Computed values

- orthorhombic AgCdSr$_{2}$ (space group Amm2, #38), on the lattice of Sr2AgZn: DFT-r2SCAN theoretical energy gap 0.00 eV
- rhombohedral hafnium(IV) nitride (space group R-3m, #166): DFT-PBEsol theoretical energy gap 1.03 eV; vs experimental value: Hf3N4 (I-43d): band gap = 1.8 eV (at an unstated temperature, by x-ray absorption and emission)
- hexagonal MgNSc$_{2}$ (space group P6$_{3}$/mmc, #194): rev-vdW-DF2 theoretical energy gap 0.00 eV
- rhombohedral O$_{8}$Sb$_{2}$Sr$_{3}$ (space group R-3m, #166): vdW-DF2 CBM effective mass 0.36 mₑ
- tetragonal FrNaSe (space group P4/nmm, #129): DFT-r2SCAN low-frequency dielectric constant 8.8
- GeSi6C (space group P3m1), +1.5% biaxial strain in the (0001) plane: SG4 theoretical energy gap 0.00 eV
- rhombohedral Al$_{3}$B$_{4}$N$_{7}$ (space group R3m, #160), at 5 GPa: DFT-HSE06 theoretical minimum direct energy gap 5.454 eV
- monoclinic silicon (space group C2/m, #12): PET-OMat-S (machine-learned potential) isotropic average of the lattice thermal conductivity tensor at 300 K 57.62 W/(m K), mean κ$_{lat}$ of the monoisotopic crystal at T = 300 K 59.70 W/(m K); vs experimental value: Si (diamond, Fd-3m): thermal conductivity = 1.5 W/(cm K), or 150 W/(m K)
- trigonal CaSr$_{2}$Te$_{3}$ (space group P-3m1, #164): WC orientationally averaged effective hole mass (harmonic average) 0.331 mₑ
- cubic AuMoTi$_{2}$ (space group Fm-3m, #225): DFT (LDA) bulk modulus K 198 GPa
- monoclinic AgCNO (space group P2$_{1}$/m, #11), -4.5% uniaxial strain along [100], other dimensions held: r²SCANh theoretical energy gap 4.16 eV
- tetragonal As$_{5}$BIn$_{4}$ (space group I-4, #82): MACE-MPA-0 (machine-learned potential) volume 26.1 Å3/atom
- hexagonal copper aluminum disulfide (space group P6$_{3}$/mmc, #194): r²SCAN+D3(BJ)-ATM low-frequency dielectric constant 9.2; vs experimental value: CuAlS2 (I-42d): static permittivity = 7
- trigonal AlAs$_{4}$BGa$_{2}$ (space group P3m1, #156): SCAN theoretical energy gap 0.18 eV
- Bi2O2Se (space group I4/mmm), +1% uniaxial strain along [100]: AM05 volume 18.4 Å3/atom; vs experimental value: unstrained Bi2O2Se (I4/mmm): volume = 18.49 Å³/atom (diffraction)
- orthorhombic Ge$_{2}$LaNi$_{8}$Y (space group Immm, #71): DFT-HSE06 enthalpy of formation -0.47 eV per atom
- cubic GaNiTa (space group F-43m, #216), +1% biaxial strain in the (001) plane: optB88-vdW (remark: without LO-TO splitting) highest phonon wavenumber at q = 0 (without LO–TO splitting) 259 cm^-1
- monoclinic AlAs$_{4}$Ga$_{2}$In (space group C2/m, #12): DFT-HSE06 volume 19.9 Å3/atom
- orthorhombic GeMg$_{2}$N$_{4}$Zr (space group Pmn2$_{1}$, #31): DFT (LDA) CBM effective mass 1.07 mₑ
- hexagonal CuIn (space group P6$_{3}$/mmc, #194): DFT (LDA) volume 17.8 Å3/atom
- tetragonal lithium oxide (space group P4$_{2}$/mnm, #136), -3.6% biaxial strain in the (110) plane, other dimensions held: DFT-r2SCAN (remark: without LO-TO splitting) highest phonon wavenumber at q = 0 (without LO–TO splitting) 782 cm^-1; vs experimental value: unstrained Li2O (antifluorite, Fm-3m): highest zone-centre phonon = 520 cm⁻¹ (powder, Raman spectroscopy)
- rhombohedral C$_{2}$GeSi (space group R3m, #160), at 5 GPa: DFT-r2SCAN relative volume variation -2.518 %
- monoclinic Ba$_{3}$Cu$_{6}$MgZn$_{2}$ (space group C2/m, #12): PET-OMAD-S (machine-learned potential) volume 22.4 Å3/atom
- tetragonal GeNi$_{2}$PdPtSi (space group P4mm, #99), -2.4% uniaxial strain along [110], other dimensions held: DFT-PBEsol theoretical energy gap 0.00 eV
- orthorhombic AlAs$_{3}$Ga$_{3}$P (space group Amm2, #38), -0.75% biaxial strain in the (001) plane: DFT-PBEsol elastic strain energy 0.935 meV/atom, average of the two in-plane principal stresses (tension taken as positive) -0.914 GPa
- Ta2MoN3 (space group R32): PET-MAD-S 1.6 (machine-learned potential) enthalpy of formation -1.05 eV per atom
- cubic antiperovskite Mg$_{3}$NSb, +0.8% biaxial strain in the (001) plane: DFT-PBEsol elastic strain energy 1.057 meV/atom, average of the two in-plane principal stresses (tension taken as positive) 1.304 GPa
- tetragonal LiScSe$_{4}$Zn$_{2}$ (space group I-42m, #121), at 1.5 GPa: DFT-HSE06 (remark: without LO-TO splitting) highest phonon wavenumber at q = 0 (without LO–TO splitting) 369 cm^-1
- vacancy-ordered double perovskite Br$_{6}$Cs$_{2}$Ru: DFT-r2SCAN a 10.75 Å, density 4.524 g/cm³, nearest-neighbor distance averaged over all atoms 2.791 Å, average Br nearest-neighbor distance 2.501 Å
- hexagonal GaNiY (space group P6$_{3}$/mmc, #194): DFT-HSE06 (remark: without LO-TO splitting) highest phonon wavenumber at q = 0 (without LO–TO splitting) 218 cm^-1
- Ag2LiAsTe2Se2 (space group C2): DFT-r2SCAN enthalpy of formation -0.26 eV per atom
- tetragonal Ca$_{3}$S$_{4}$Sr (space group P4/mmm, #123): DFT-PBEsol lowest Γ-point phonon frequency excluding acoustic modes (imaginary reported as negative) 73.16 cm^-1, average high-frequency dielectric constant 5.113, mean long-wavelength refractive index 2.261, signed birefringence (n$_{ε}$ − n$_{ω}$) 0.002